DFT results

MACE-MPA-0 (machine-learned potential) gives Ni7GeAs2 in I4/mmm a B0 of 168 GPa.
SCAN gives GaAu2Zn in P63/mmc a calculated VBM–CBM gap of 0.00 eV.
PET-OMAD-S+D3(BJ) (machine-learned potential) predicts that GaAl4N5 in I-4m2 has a C44 of 161.9 GPa, a Poisson's ratio νH in the Hill approximation of 0.264, a HV (empirical estimate) of 16.86 GPa, a longitudinal wave velocity of the polycrystalline aggregate of 9.416 km s⁻¹, an aggregate shear-wave velocity VS of 5.335 km s⁻¹ and a ΘD (elastic) of 807.1 K.
PBEsol predicts that GaTiF6 in R-3 has a B0 of 28 GPa.
r2SCAN predicts that GaAl4NP4 in Imm2 (+2% uniaxial strain along [001]) has a V/N of 18.3 Å3/atom.
r2SCAN gives Hg4BeTe5 in I-4 (+2.4% biaxial strain in the (001) plane) an E_strain of 5.181 meV/atom and a mean biaxial stress (tension positive) of 1.054 GPa.
PBEsol gives SnGeSe2 in Pmc21 (remark: doubtful: it includes the strain energy of another functional's geometry) an energy per atom referenced to the P21/c atomic arrangement of -0.182 meV/atom.
r2SCAN+D3(BJ) predicts that C22H12S4 in P-1 (at 3 GPa) (remark: doubtful: the cell isn't fully relaxed) has a V/N of 9.4 Å3/atom. In experiments on C22H12S4 (P-1) at ambient pressure, the volume is 10.92 Å³/atom (93 K, diffraction).
optB86b-vdW gives Al2Te2S3 in C2/m (on the lattice of Ga2Te2S3) a calculated VBM–CBM gap of 0.81 eV.
PBEsol gives WV3Si2C6 in P3m1 (P3m1 order with 17% unlike pairs) (remark: doubtful: the average over energy may be far from the value at the Fermi level itself, and can even change the other way) a D(E) averaged from about 0.4 eV below to about 0.4 eV above EF of 0.535 states/eV per atom.
SevenNet-0 (machine-learned potential) gives InCu2AgPd2 in P3m1 a min. optical phonon freq. at Γ (imag. as negative) of 54.64 cm⁻¹.
LDA gives Zr3S2Se2Te2 in P-3m1 (+2% biaxial strain in the (0001) plane, other dimensions held) a D(E) averaged from about 0.2 eV below to about 0.2 eV above EF of 0.178 states/eV per atom.